DFT results

Calculations on tetragonal MgPt₅Au₂ in I4/mmm with r2SCAN yield a mean imaginary part of the interband dielectric function from 800 to 2500 nm of 67. Calculations on orthorhombic BaMgIn in Pnma with r2SCAN yield an unscreened intraband plasma energy of 2.62 eV, a lowest of the three principal unscreened plasma energies of 2.42 eV, a lowest-energy plasmon of 9.92 eV, a −ε_1/ε_2 at 633 nm of 0.23, a fraction of incident sunlight absorbed by an opaque specimen of 46 % and a daylight transmittance of a 10 nm film of 31 %. Calculations on C10H14AgNO6S in P21 with r2SCAN + spin-orbit coupling yield a spin-orbit-induced spin splitting in the valence band of 0.00 meV and a spin splitting of the conduction band of 0.00 meV. With r2SCAN+rVV10, we obtain for orthorhombic CsNiUS₃ in Cmcm a DOS(E_F) of 0.27 per eV per atom. Calculations on Ca2MgSi2O7 in P21/c with HSE06 yield a calculated E_g^dir of 6.51 eV and a calculated E_g^SOC of 6.51 eV. When Ca2MgSi2O7 (P-421m) is measured, the optical gap is 7.0 eV (roughly, between 10 K and room temperature, from the excitation spectra of Eu²⁺). With r2SCAN+rVV10, we obtain for monoclinic RbTlGeS₃ in C2/m a conduction-band density-of-states effective mass of 1.7 mₑ, an electron effective density of states (Nc) at 300 K of 5.4e+19 cm⁻³, an energy separation to the next conduction band of 0.88 eV, an effective mass of a hole (m*_h) of 1.2 mₑ, a hole DOS mass m_dh of 2.6 mₑ and a 300 K effective density of valence-band states N_V of 1.1e+20 cm⁻³. Calculations on C4H12N2O8P2Zn2 in P-1 with r2SCAN + spin-orbit coupling yield a spin-orbit-induced spin splitting in the valence band of 0.00 meV, a valence-band linear Rashba/Dresselhaus spin-splitting coefficient of 0.00 eV Å, a spin splitting of the conduction band of 0.00 meV and a k-linear conduction-band spin-splitting coefficient of 0.00 eV Å. With r2SCAN, we obtain for tetragonal PdCu₂Zn₃ in P4/mmm a Re(ε) at 633 nm of -17 and an imaginary part of the dielectric function at 633 nm of 5.6. With r2SCAN+rVV10, we obtain for triclinic C₂₂H₂₀N₂O₁₈U₂ in P1̄ a conduction-band density-of-states effective mass of 9.4 mₑ, an electron effective density of states (Nc) at 300 K of 7.2e+20 cm⁻³, an energy separation to the next conduction band of 0.04 eV, an effective mass of a hole (m*_h) of 8.1 mₑ, a hole DOS mass m_dh of 8.2 mₑ and a 300 K effective density of valence-band states N_V of 5.8e+20 cm⁻³. With r2SCAN+rVV10, we obtain for tetragonal Sr₂RhPt₃Bi₄ in P4̄m2 an unscreened intraband plasma energy of 3.93 eV, a lowest of the three principal unscreened plasma energies of 2.26 eV, a lowest-energy plasmon of 12.06 eV, a −ε_1/ε_2 at 633 nm of 0.14, a fraction of incident sunlight absorbed by an opaque specimen of 44 % and a daylight transmittance of a 10 nm film of 39 %. Calculations on triclinic C₆H₇N₂NaO₆ in P1̄ with r2SCAN + spin-orbit coupling yield a spin-orbit-induced spin splitting in the valence band of 0.00 meV, a valence-band linear Rashba/Dresselhaus spin-splitting coefficient of 0.00 eV Å, a spin splitting of the conduction band of 0.00 meV and a k-linear conduction-band spin-splitting coefficient of 0.00 eV Å. Calculations on NaSrBiBr6 in P-31c with r2SCAN+rVV10 yield a distance to the convex hull of 31 meV per atom, a cohesive energy per atom of 3.16 eV atom⁻¹, a calculated density of 4.33 g cm⁻³ and a DFT+SOC formation energy of -1.499 eV atom⁻¹. With r2SCAN, we obtain for monoclinic Zn₂Ga₂Al₃ in C2/m an absorption cross section per unit volume of a small sphere in water from 400 to 700 nm of 2.9 μm²/μm³ and an absorption cross section per unit volume of a small sphere in water from 700 to 1350 nm of 0.98 μm²/μm³. Calculations on rhombohedral CdMnO₃ in R3̄ with r2SCAN+U yield a CBM effective mass of 2.00 mₑ. With r2SCAN+rVV10, we obtain for tetragonal RbTlGeI₄ in I4mm a NN Ge–I separation of 2.85 Å, a NN Tl–I separation of 3.33 Å and a NN Rb–I separation of 3.52 Å. With r2SCAN+U+rVV10, we obtain for orthorhombic ordered TiI₁.₅Cl₀.₅ in Pmn2₁ a maximum spin moment within an atomic sphere of 1.59 μ_B and an energy difference E_non-AM − E_AM between the most stable non-altermagnetic and altermagnetic orders of -26 meV per magnetic atom. With r2SCAN, we obtain for cubic Tl₃(SeO₄)F in P4̄3m an EFG V_zz (Tl) of -2.62 ×10²¹ V/m², a η of the EFG at Tl of 0.00, an EFG V_zz (Se) of 0.00 ×10²¹ V/m², an EFG V_zz (O) of 16.8 ×10²¹ V/m², a η of the EFG at O of 0.00 and an O quadrupolar coupling constant C_Q (absolute value) of 10.4 MHz. With r2SCAN+rVV10, we obtain for monoclinic PdSO₄ in Cc a stiffness coefficient c46 of 0.0 GPa. With r2SCAN, we obtain for tetragonal NaRhBi in P4/nmm a mean Bader atomic volume of sodium of 9.8 Å3, a mean Bader atomic volume of rhodium of 21.3 Å3 and a mean Bader atomic volume of bismuth of 38.2 Å3. With r2SCAN+rVV10, we obtain for PtTeS in C2/m a resistivity–mean free path product along the worst axis of 70.9 ×10⁻¹⁶ Ω m². Calculations on Ta2NbMn3 in P4/mmm with r2SCAN yield a bulk modulus K of 246 GPa. Calculations on Na6Be2O5 in P42/mnm with r2SCAN + spin-orbit coupling yield an E_g (r2SCAN+SOC) of 2.60 eV. Calculations on Ag4Zn3Ga4 in Pmmm with r2SCAN yield a mean Bader atomic volume of silver of 18.0 Å3, a mean Bader atomic volume of zinc of 14.0 Å3 and a mean Bader atomic volume of gallium of 17.4 Å3. With r2SCAN + spin-orbit coupling, we obtain for monoclinic SrSe₂ in C2/c an E_g (r2SCAN+SOC) of 0.82 eV.